Calculations on a 2D slab of CdTeMoO6 [P-421m] (1 monolayer) with HSE06@PBE yield a calculated energy band gap of 4.65 eV. In the lab, bulk CdTeMoO6 (tetragonal, P-421m) shows a band gap of 3.59 eV.
With DFT-PBE, we obtain for the matlockite PbFCl(100) surface (8.0 Å thick layer) a calculated energy band gap of 3.82 eV. In the lab, bulk PbFCl (P4/nmm) shows a band gap of 5.2 eV (single crystal, reflection spectroscopy).
With DFT (r2SCAN), we obtain for the NiPdGe2(100) surface [Pmn21] (7.0 Å thick layer) a calculated energy band gap of 0.00 eV.
Calculations on the (010) surface of GeSiO4 [Cmmm] (15.3 Å film) with PBE0@PBE yield a calculated energy band gap of 4.94 eV.
With DFT (LDA), we obtain for ordered Sc0.6Al0.4N [Immm] a calculated energy band gap of 0.43 eV.
With hybrid DFT (HSE06), we obtain for the (11-20) surface of ScAlSb2 [R3m] (6.7 Å film) (remark: doubtful: the cell's symmetry or starting geometry may have kept it from a lower structure) a calculated energy band gap of 0.88 eV.
Calculations on the PbCdSSe(11-20) surface [R3m] (8.2 Å thick layer) with DFT-PBEsol yield a calculated energy band gap of 1.21 eV.
Calculations on Cu3VSe2S2 [Cmm2] with DFT (LDA) yield a calculated energy band gap of 0.85 eV.